Computed values

PBEsol+SOC run on wurtzite CdTe (P63mc), +1.5% biaxial strain in the (11-20) plane finished: calculated band gap Eg = 0.2 eV; vs observed: CdTe (P63mc): band gap = 1.47 eV (film, UV-Vis absorption)
HSE06 run on PbSb2O6 (C2/m, monoclinic) finished: cell volume per atom = 15 Å³ per atom; vs observed: PbSb2O6 (P-31m): volume = 14.54 Å³/atom (diffraction)
PBEsol run on BaAu2SnO2Se2 (C2) finished: cell volume per atom = 25 Å³ per atom
r2SCAN run on AlCu (Pm-3m, cubic), +2.4% equibiaxial strain in (001) finished: cell volume per atom = 13 Å³ per atom; vs observed: unstrained AlCu (C2/m): volume = 14.03 Å³/atom (diffraction)
AM05 run on HfLuSbO6 (P312, trigonal) (remark: doubtful) finished: harmonic mean of the directional hole effective masses = 2.205 m0
HSE06 run on CuPt3 (I4/mmm, tetragonal) finished: near-Fermi-level density of states (DOS, window half-width ≈ 0.2 eV) = 0.918 states/eV per atom
r2SCAN run on ZnMgSSe (Cc, monoclinic) finished: total (electronic + ionic) dielectric constant = 8
PET-MAD-S 1.6 (machine-learned potential) run on Zr3Mg (I4/mmm, tetragonal), -1.5% equibiaxial strain in (001) (remark: without LO-TO splitting) finished: highest-frequency Γ mode without LO–TO splitting = 251 cm^-1
r²SCAN+D3(BJ) run on PtSnS2Se2 (P-3m1, trigonal), (0001) biaxial strain, ε∥ = +2%, ε⊥ = 0 finished: calculated minimum direct band gap = 1.239 eV
MACE-MPA-0 (machine-learned potential) run on AlCuIrTi (F-43m, cubic) (remark: without LO-TO splitting) finished: highest-frequency Γ mode without LO–TO splitting = 286 cm^-1
PBEsol run on ZnYPO (P4/nmm, tetragonal) finished: min. optical phonon freq. at Γ (imag. as negative) = 54.01 cm^-1, average lattice thermal conductivity at 300 K = 7.556 W/m·K, phonon thermal conductivity κph in the plane normal to c at 300 K = 9.248 W/m·K, c-axis phonon thermal conductivity κph at T = 300 K = 4.172 W/m·K, κl,avg (300 K, no isotope scattering) = 7.669 W/m·K
r2SCAN run on HfSi2GeO8 (Immm, orthorhombic) finished: effective mass of electrons = 0.39 m0